First-principles data

## orthorhombic PtSi (No. 62)
AM05 results
density of states within about 0.4 eV of the Fermi level: 0.244 states/eV per atom

## LiZnPS$_4$(100) surface (No. 82), 14.3 Å thick film
DFT-PBE results
remark: doubtful: it includes the strain energy of another functional's geometry
surface energy: 0.3 J/m2

## Pd$_2$In$_3$(10$\bar{1}$0) surface (No. 164), 12.0 Å thick film
optB86b-vdW results
calculated band gap: 0.0 eV

## BC$_8$, sheet, large pair separation
RPBE results
remark: doubtful: it includes the strain energy of another functional's geometry
interaction energy of the pair (negative for attraction): 0.281 eV

## CsKSn4Cl10 (I422)
hybrid DFT (HSE06) results
calculated band gap: 3.9 eV

## Zr6C5N (P-3m1), neutral Zr vacancy (site 3 of 3), 36-atom cell
DFT-PBEsol results
mean outward shift of the defect site's first shell of neighbours: 0.121 Å
largest shift of a host atom: 0.123 Å

## Fe$_3$CoPdNi(010) surface (No. 38), 5.5 Å thick film
DFT-PBEsol results
mean distance to the nearest neighbour: 2.453 Å
distance between the film's outermost nuclei: 3.825 Å
shortest distance between two atoms: 2.376 Å

## La4Au2CuAgAl12 (I4mm)
DFT-PBEsol results
density: 5.945 g/cm³
mean distance to the nearest neighbour: 2.629 Å
lattice constant a: 6.124 Å
lattice constant c: 21.52 Å
mean distance from Ag to its 5 nearest neighbours: 2.560 Å
mean distance from Cu to its 5 nearest neighbours: 2.435 Å

## rock-salt CsI
DFT (r2SCAN) results
volume: 59 Å³/atom
experiment: CsI (Pm-3m): volume 47.62 Å³/atom (diffraction)

## FeVS$_2$Te$_2$ (No. 8), sheet, 2 layers thick
PBE+D3(BJ) results
density of states within about 0.2 eV of the Fermi level: 0.425 states/eV per atom
spin polarisation near the Fermi level: 0.77 %
largest spin moment on one atom: 1.860 μB

## Mn2CdSi (P4/mmm)
DFT-PBEsol results
net moment: 1.1 μB/atom

## BiSb$_3$Se$_3$Te$_3$ (No. 6), neutral Bi interstitial (Bi$_\text{i}$), 40-atom supercell, referenced to the pure elements
rev-vdW-DF2 results
remark: doubtful: it includes the strain energy of another functional's geometry
defect formation energy: 2.5 eV

## Ga$_3$NPAs(11$\bar{2}$0) surface (No. 156), 5.6 Å thick film
DFT-PBE results
surface energy: 0.5 J/m2

## ZrNb$_3$ (No. 65)
MACE-MPA-0 (machine-learned potential) results
energy of formation: 0.0 eV/atom

## PdSn4 (Ccce), (001) surface, 13.1 Å film
DFT-PBE results
calculated band gap: 0.0 eV

## IrCo$_5$(010) surface (No. 65), 21.0 Å thick film
DFT-PBEsol results
mean distance to the nearest neighbour: 2.456 Å
distance between the film's outermost nuclei: 19.27 Å
shortest distance between two atoms: 2.419 Å